First-principles data

Calculations on xenotime-type lutetium orthophosphate with GGA-PBEsol yield a volume of 11.2 Å³ per atom. Experimentally, it has a volume of 11.40 Å³/atom (diffraction).
With GGA-PBEsol, we obtain for Ag6InAuS4 (R-3) a volume of 19.5 Å³ per atom.
With GFN1-xTB (tight binding), we obtain for Ga4Al3PAs6 (R3m) (at 1.5 GPa) a volume of 22.3 Å³ per atom.
Calculations on ordered In0.5Ga0.5Se (I222) with PET-MAD-S 1.6 (machine-learned potential) yield a volume of 26.1 Å³ per atom.